First-principles data

formula; symmetry; theory; volume [Å³ per atom]; measured
TiTl₄S₄; P1̄; r2SCAN+rVV10; 28.3; -
ZnBaB₂O₅; C2; r2SCAN+rVV10; 12.9; -
In₂Cu; Cmce; r2SCAN meta-GGA; 20.2; -
SnCuTi; P6₃mc; r2SCAN meta-GGA; 16.8; -
molybdenum(IV) selenide; R3m; HSE06+D3; 18.8; -
H₃SI; R3m; r2SCAN+D4; 17.9; -
AgLuTe₂; P3m1; r2SCAN+rVV10; 30.6; -
HoCuPF; P4/nmm; r2SCAN meta-GGA; 14.3; -
NiLiAs; R3̄m; r2SCAN meta-GGA; 14.7; -
Li2Ag; P6/mmm; r2SCAN meta-GGA; 16.1; -
GaPtBa; Pnma; DFT (PBE); 26.7; -
AgSeF₅; Fmm2; rev-vdW-DF2; 18.3; -
CsMoO₆As; Fddd; r2SCAN meta-GGA; 16.7; -
Cs₂HF₂Br; P4/mmm; r2SCAN+rVV10; 25.3; -
CsGeIBr₂; Amm2; r2SCAN+rVV10; 37.3; -
calcite-type ScBO3; R-3c; r2SCAN meta-GGA; 10.0; volume = 9.93 Å³/atom (diffraction)